DFT results

| formula | symmetry | case | functional | volume [Å^3/atom] | measured |
|---|---|---|---|---|---|
| Ca2Cu5N3 | Amm2 | - | r2SCAN meta-GGA | 13.1 | - |
| rhombohedral strontium hexafluorosilicate | R-3m | - | r2SCAN meta-GGA | 11.6 | - |
| chalcopyrite BeGeN2 | - | - | r2SCAN meta-GGA | 9.2 | - |
| tetragonal PtTiF4 | P4/nmm | - | r2SCAN+U | 16.1 | - |
| monoclinic SrCaMoO5 | C2 | - | r2SCAN meta-GGA | 13.0 | - |
| triclinic Co2BPSe6 | P1 | - | r2SCAN+rVV10 | 18.0 | - |
| orthorhombic PbTiO4 | Pbca | - | r2SCAN+rVV10 | 11.4 | - |
| theta-aluminum oxide | - | spin-restricted | r2SCAN meta-GGA | 9.4 | Al2O3 (C2/m): volume = 9.37 Å³/atom (diffraction) |
| trigonal Ca4Ga5As | P3m1 | - | r2SCAN meta-GGA | 22.9 | - |
| cubic GeB4CO6 | F-43m | - | r2SCAN meta-GGA | 7.8 | - |
| tetragonal NaMoO2 | I4_1/amd | - | r2SCAN+U | 11.2 | - |
| monoclinic Mg3ZrB6O14 | Cm | - | r2SCAN meta-GGA | 8.2 | - |